DFT results

r2SCAN meta-GGA run on CuN2P (space group Pna2_1, No. 33) finished: total magnetic moment per atom = 0.00 μ_B/atom
r2SCAN meta-GGA run on CsLiSO3·2H2O (space group Cm, No. 8) finished: total magnetic moment per atom = 0.00 μ_B/atom
r2SCAN meta-GGA run on BO2Tl (space group P-6m2, No. 187) finished: volumetric mass density = 6.46 g/cm^3, decomposition energy (negative if stable) = 31 meV atom⁻¹, cohesive energy = 5.43 eV/atom
r2SCAN+U run on LiO8V3Zn2 (space group C2/m, No. 12) finished: theoretical Eg of the Li-free host = 1.36 eV
r2SCAN+rVV10 run on CrN2Sc (space group C2/m, No. 12) finished: site magnetic moment (max.) = 2.35 μB, magnetization = 0.00 T, ferromagnetic stabilization energy relative to the lowest competing magnetic order = -131 meV per magnetic atom
GGA-PBE run on BaF6KMo (space group Cmcm, No. 63) finished: volume = 18.3 Å³/atom
r2SCAN meta-GGA run on AuCNaO3 (space group P4/mcc, No. 124) finished: formation energy from the elements = -1.26 eV/atom
r2SCAN meta-GGA run on FeN2V (space group P6_3/mmc, No. 194) finished: modulus of rigidity = 172 GPa, Young's modulus = 403 GPa
HSE06 hybrid DFT run on LuNbPd2Sn2 (space group I-42d, No. 122) finished: theoretical smallest valence-to-conduction band separation at the same k-point = 0.91 eV
r2SCAN+rVV10 run on BrIRa (space group P-62m, No. 189) finished: volumetric mass density = 6.12 g/cm^3, decomposition energy (negative if stable) = 8 meV atom⁻¹, cohesive energy = 3.86 eV/atom
r2SCAN+U run on Ba2YMoO6 (space group C2/m) finished: total magnetic moment per atom = 0.10 μ_B/atom
r2SCAN meta-GGA run on CsNaAgF6 (space group P4/nmm) finished: formation energy from the elements = -1.93 eV/atom
HSE06 hybrid DFT run on F2Pb (space group P-62m, No. 189) finished: volume = 15.8 Å³/atom [lab value: F2Pb (Fm-3m): volume 18.02 Å³/atom (diffraction)]
HSEsol run on AuBS2 (space group Ibam, No. 72) finished: theoretical electronic band gap = 0.28 eV
r2SCAN meta-GGA run on NaSbZn (space group P6_3mc, No. 186) finished: theoretical electronic band gap = 0.42 eV
GGA-PBE run on Ga4V5 (space group P6_3/mcm, No. 193) finished: modulus of rigidity = 92 GPa, Young's modulus = 230 GPa
r2SCAN+rVV10 run on (H3O)I (space group R3m) finished: total magnetic moment per atom = 0.00 μ_B/atom
r2SCAN+rVV10 run on Br4FeK (space group I4_1/a, No. 88) finished: site magnetic moment (max.) = 3.79 μB, magnetization = 0.00 T, ferromagnetic stabilization energy relative to the lowest competing magnetic order = -6 meV per magnetic atom
r2SCAN+rVV10 run on Be3CuS4 (space group Pmm2, No. 25) finished: decomposition energy (negative if stable) = 54 meV atom⁻¹, electronic density of states at the Fermi level N(EF) = 0.30 per eV per atom
r2SCAN+rVV10 run on ordered InAs0.25P0.75 (space group Amm2, No. 38) finished: volume = 26.1 Å³/atom
a test of r2SCAN's magnetic order (no splitting calculated) run on Br6K2Ru (space group P2_1/c, No. 14) finished: HSE06 mean altermagnetic band splitting = 0.000 eV
r2SCAN+rVV10 run on AuRb2S2Tl (space group Cc, No. 9) finished: incompressibility = 21 GPa
GGA-PBE run on half-Heusler YPdSb (space group F-43m) finished: total magnetic moment per atom = 0.00 μ_B/atom
GGA-PBE run on O2P (space group C2, No. 5) finished: formation energy from the elements = -1.77 eV/atom